compound; symmetry; case; functional; result; expt.
rhombohedral Ge1 O6 Y2 Zn1; R3, rhombohedral; -; MN15-L; calculated Eg^dir 4.407 eV; -
cubic Cl6 Cs2 K1 Lu1; Fm-3m, cubic; -; MS2; calculated Eg^dir 5.880 eV; -
SrThBr6; C2/m; on the lattice of CaThBr6; HSE06+D3(BJ); calculated Eg^dir 5.003 eV; -
monoclinic Br4 I2 Na2 Te1; C2/m, monoclinic; -; DFT-PBEsol; calculated Eg^dir 1.897 eV; -
TiOsTe; F-43m; on the lattice of TiFeTe; DFT-HSE06; calculated Eg^dir 2.293 eV; -
chalcopyrite copper gallium telluride; I-42d, tetragonal; -1.5% [110] uniaxial strain; DD-PBE0; calculated Eg^dir 0.866 eV; unstrained CuGaTe2 (chalcopyrite, I-42d): band gap 1.23 eV
orthorhombic Cl3 Cs2 Tl1; Immm, orthorhombic; -0.75% (001) biaxial strain; SCAN0; calculated Eg^dir 6.057 eV; -
rhombohedral Rb1 S2 Y1; R-3m, rhombohedral; -; HSE06@PBE; calculated Eg^dir 4.051 eV; -
trigonal lithium hexafluorogermanate; P-31m, trigonal; -; DFT (LDA); calculated Eg^dir 5.965 eV; -
trigonal Cd3 Mg1 S4; P3m1, trigonal; -1.5% [0001] uniaxial strain; PBEsol+D3(BJ); calculated Eg^dir 1.710 eV; -
trigonal Hg1 Pb3 Se2 Te2; P3m1, trigonal; -; HSE12; calculated Eg^dir 1.458 eV; -
rhombohedral Au3 K1 Na2 P1 Sb1; R3m, rhombohedral; -; DFT-HSE06; calculated Eg^dir 1.034 eV; -
hexagonal Na1 Sc1 Te2; P63/mmc, hexagonal; -; DFT-HSE06; calculated Eg^dir 2.133 eV; -
rhombohedral Cd1 Hg1 S2; R3m, rhombohedral; pressurized to 6 GPa; DFT-r2SCAN; calculated Eg^dir 0.571 eV; -
NbS2F2; P-1; at 4 GPa; DFT-r2SCAN; calculated Eg^dir 1.805 eV; -
CdAlAsS; R3m; -; SOGGA11-X; calculated Eg^dir 3.878 eV; -
TeSe3O; P1; +2% biaxial strain in the (010) plane, other dimensions held; r2SCAN50; calculated Eg^dir 4.676 eV; -
tetragonal Cs2 I4 Se1; I4/mmm, tetragonal; +3% (001) biaxial strain; DFT-HSE06; calculated Eg^dir 2.438 eV; -
zinc-blende ZnO; -; -2.4% strain along [110], no Poisson relaxation; DFT-HSE06; "calculated Eg^dir 2.392 eV; strain energy per atom 4.932 meV atom⁻¹; σ (uniaxial, tension positive) -5.565 GPa"; unstrained ZnO (zinc blende, F-43m): band gap 3.27 eV
tetragonal Mg1 O5 Zn4; I-4m2, tetragonal; -; r2SCAN+rVV10; calculated Eg^dir 1.518 eV; Zn0.8Mg0.2O (alloy, Fm-3m): smallest direct gap 4.73 eV (film, abstract says band gap)
orthorhombic Al1 B2 N3; Imm2, orthorhombic; pressurized to 6 GPa; MN15; calculated Eg^dir 6.500 eV; -
BaMgO2; P4/nmm; -; DFT-HSE06; calculated Eg^dir 4.366 eV; -
tetragonal Cs2 O2 Zn1; I4/mmm, tetragonal; -; DD-r2SCANH; calculated Eg^dir 4.944 eV; -
rhombohedral Cd1 Mg2 Te5 Zn2; R3m, rhombohedral; -; HISS; calculated Eg^dir 2.490 eV; -
CsNa2BiBr6; R3; -; DD-PBE0; calculated Eg^dir 5.582 eV; -
AlSbO4; P21/c; -; mTASK; calculated Eg^dir 3.582 eV; -
tetragonal C2 Si1 Ti1; P-4m2, tetragonal; -2% [001] uniaxial strain; GW (G0W0@PBEsol); calculated Eg^dir 0.859 eV; -
monoclinic H2 I1 K1; P21/m, monoclinic; -; HSE06+D3; calculated Eg^dir 5.390 eV; -
monoclinic P2 Se1; P21/m, monoclinic; (001)-plane biaxial strain: +1.5%, cell clamped out of plane; rSCAN; calculated Eg^dir 0.403 eV; -
orthorhombic As1 B1 Ga3 P3; Amm2, orthorhombic; -; DFT-HSE06; calculated Eg^dir 1.709 eV; -
monoclinic Al1 Ga1 In3 P5; Cm, monoclinic; pressurized to 6 GPa; DFT-HSE06; calculated Eg^dir 2.429 eV; -
rhombohedral Be2 Se5 Zn3; R3m, rhombohedral; -; DFT-HSE06; calculated Eg^dir 3.066 eV; -